LDA predicts that V4Mo3Cu (No. 123) has a theoretical E_gap of 0.00 eV.
r2SCAN gives TaNbSi3C5 (No. 156) (+1% uniaxial deformation along [1-100]) an average DOS within approximately ±0.2 eV of the Fermi level of 0.303 states/eV per atom, an energy difference ΔE with respect to the unstrained lattice of 1.313 meV atom⁻¹ and a stress along the uniaxial loading direction (positive for tension) of 3.668 GPa.
TASK predicts that PbTiGeO5 (No. 15) has a median of the optical transition energies of 7.697 eV.
r2SCAN+D3(BJ) predicts that C2H6I5SeTa (No. 36) has a density ρ of 4.128 g cm⁻³, a mean nearest-neighbor separation of 1.789 Å, a lattice constant a of 9.171 Å, a cell parameter along the b axis of 12.95 Å, a cell length c of 12.53 Å and a mean first-shell distance at the I site of 2.706 Å.
HSE06 gives In4AlPAs4 (No. 44) a theoretical E_gap of 0.87 eV.
r2SCAN gives Ti3MoCu3 (R3m) (at 3 GPa) a lattice constant a of 2.758 Å, a cell length c of 45.91 Å, a density ρ of 7.088 g cm⁻³, a mean nearest-neighbor separation of 2.618 Å, a shortest Cu–neighbor distance in the first coordination shell of 2.490 Å and a d_max from Cu to its first coordination shell of 2.758 Å.
r2SCAN predicts that PdTe5 (No. 12) has a reflectivity at 589 nm of 62.96 %, an optical constant n at 589 nm of 3.360, an absorption index k at 589 nm of 4.156, an optical constant n at 193 nm of 1.509 and an absorption index k at 193 nm of 1.478.
r2SCAN gives Y2CrAlO6 (No. 123) (remark: not the ground state) a magnetic moment of 0.30 μB/atom.
PBEsol gives AgCu3Au3In (No. 187) (pressure: 3 GPa) a volume of 15.2 Å³ per atom.
revTPSS gives cubic SrVO3 (No. 221) (shear strain of +6.75% between the [110] and [001] directions) an average DOS within approximately ±0.2 eV of the Fermi level of 0.332 states/eV per atom.
mBJ gives SrMgSn2O6 (No. 146) an electron effective mass m* of 0.42 m_0.
rev-vdW-DF2 predicts that In7GaSe4S4 (No. 156) (+1.5% uniaxial deformation along [0001]) has a harmonic mean of the directional hole effective masses of 0.228 m_0, an energy difference ΔE with respect to the unstrained lattice of 0.505 meV atom⁻¹ and a stress along the uniaxial loading direction (positive for tension) of 0.431 GPa.
PBEsol gives 87R-SiC (R3m) (+2.4% biaxial strain in the (11-20) plane) a volume of 10.8 Å³ per atom. Experiment gives unstrained SiC (R3m) a volume of 10.35 Å³/atom (diffraction).
MACE-MPA-0+D3(BJ) (machine-learned potential) predicts that BaB2HfO6 (No. 148) has an incompressibility of 99 GPa.
PBEsol gives Al5P2As2Sb (C2) (on the lattice of Ga5P2As2Sb) a Debye temperature ΘD from the average sound velocity of 395.9 K.
r2SCAN gives UNi2P2O10 (P-1) a Hill-averaged shear modulus GH of 43.19 GPa, a Young's modulus (Voigt–Reuss–Hill average) of 113.8 GPa, a maximum local spin moment of 1.674 μB, a Poisson's ratio (Voigt–Reuss–Hill average) of 0.318 and an isotropic aggregate VP of 5.591 km s⁻¹.
r2SCAN predicts that Li2UO4 (Cmmm) has a min. optical phonon freq. at Γ (imag. as negative) of -110.5 cm^-1.
r2SCAN predicts that Pd3S (No. 63) (+1.5% uniaxial deformation along [100]) has a lattice constant a of 7.469 Å, a cell parameter along the b axis of 5.333 Å, a cell length c of 6.335 Å, a density ρ of 9.247 g cm⁻³, a mean nearest-neighbor separation of 2.317 Å and a shortest S–neighbor distance in the first coordination shell of 2.295 Å. Measurements on unstrained Pd3S (orthorhombic high-temperature phase, Ama2) find a density of 9.57 g/cm³ (quenched, X-ray).
PBEsol predicts that Cu4Zn2SiGeS8 (No. 5) (+2% uniaxial deformation along [010]) has a harmonic mean of the directional hole effective masses of 0.589 m_0, an energy difference ΔE with respect to the unstrained lattice of 1.363 meV atom⁻¹ and a stress along the uniaxial loading direction (positive for tension) of 1.284 GPa.
rVV10 gives C20H20F6O4PS12 (No. 2) (pressure: 1 GPa) (remark: without LO-TO splitting) a highest-frequency Γ mode without LO–TO splitting of 3095 cm^-1.
HSE06+D3 predicts that COSe (No. 160) ((10-10) biaxial strain, ε∥ = +4.5%, ε⊥ = 0) has a mean nearest-neighbor separation of 1.340 Å, a shortest C–neighbor distance in the first coordination shell of 1.158 Å and a d_max from C to its first coordination shell of 1.158 Å.
HSE06+D3(BJ) gives ZnHg3P8 (No. 12) (biaxially strained by +1.5% in the (100) plane) a theoretical E_gap of 0.00 eV.
HSE06 gives MnAl6Ga2 (No. 189) (remark: doubtful: it includes the strain energy of another functional's geometry) a formation energy from the elements of 0.11 eV/atom.
PBEsol gives BiAlO3 (No. 54) a volume of 13.2 Å³ per atom.
HSE06+D3 gives O2IF (No. 9) (remark: doubtful) an electron effective mass m* of 0.71 m_0.
LDA gives LiNbN2 (R-3m) a theoretical minimum vertical band gap of 1.338 eV.
vdW-DF-cx predicts that LaRu2Si (Cmcm) (remark: doubtful: it includes the strain energy of another functional's geometry) has a formation energy from the elements of -0.56 eV/atom.
AM05 predicts that La2Fe2O3S2 (No. 139) (alternating spin-up and spin-down (101) planes) has an average DOS within approximately ±0.2 eV of the Fermi level of 0.762 states/eV per atom and a maximum local spin moment of 2.913 μB. In the lab, La2Fe2O3S2 (anti-Sr2MnO2Mn2Sb2 type, tetragonal, I4/mmm) shows an ordered moment of 3.3 μB (for Fe, 1.8 K, neutron powder diffraction).
optB88-vdW gives MnIrCoGe (No. 216) a magnetic moment of 1.25 μB/atom.
HSE06 gives Zr7W6O30 (P3) (on the lattice of Ti7W6O30) a theoretical E_gap of 0.00 eV.
r2SCAN+D3(BJ) predicts that C6H6IN (P21/m) has a harmonic mean of the directional hole effective masses of 3.539 m_0.
B3PW91 gives YBi3Mo4N12 (No. 5) a theoretical E_gap of 2.18 eV.